Calculated properties

Compound	Symmetry	System	Functional	Remark	Result	measured
Ba2AgCu	R3m	(11-20) surface, 6.9 Å film	hybrid DFT (HSE06)	-	mean density of states in a window of roughly ±0.2 eV centred on EF 0.597 states/eV per atom	-
double perovskite PtCoLa2O6	-	-	N12	doubtful: it includes the strain energy of another functional's geometry	ΔEf -2.1 eV per atom	-
ZrP2O6F2	#164	free-standing 2D crystal, 2-layer	rVV10	-	cleavage energy 0.3 J m-2	-
InAlMg5Ca	#15	-	DFT (r2SCAN)	-	volume 24 A^3/atom	-
K4BeP2	R-3m	Sb substituting for P, 1 in 14	r2SCAN50	-	computed width of the largest electronic gap close to EF 3.837 eV; computed energy gap between occupied and unoccupied states 3.837 eV	-
silver gallium oxide (AgGaO2)	#122	-	SevenNet-l3i5 (machine-learned potential)	-	volume 14 A^3/atom	AgGaO2 (Pna21): volume = 13.59 Å³/atom (293 K, diffraction)
Bi3SbS2Te4	#6	free-standing 2D crystal, 1-layer	HSE06+D3	doubtful	ionization potential (IP) 5.4 eV	-
Zn4Hg2Cd2Se5S3	#6	-	DFT-PBEsol	-	enthalpy of mixing ΔH_mix from the R3m end members CdHgZn2S4 and CdHgZn2Se4 8.185 meV atom⁻¹	-
InZnMoF6(11-20) surface	#149	11.0 Å slab	r2SCAN+rVV10	-	ionization potential (IP) 5.0 eV	-
CrBa2O3F(100) surface	#129	3.9 Å slab	HISS	-	ionization potential (IP) 4.5 eV	-
PdRu4Si5(110) surface	#123	8.2 Å slab	DFT (r2SCAN)	-	surface energy 1.4 J m-2	-
Cd3MgSe3Te(11-20) surface	#156	8.7 Å slab	hybrid DFT (HSE06)	-	mean nearest-neighbour distance 2.608 angstrom; distance between the top and bottom atomic planes of the slab 7.545 angstrom; shortest interatomic distance d_min 2.509 angstrom	-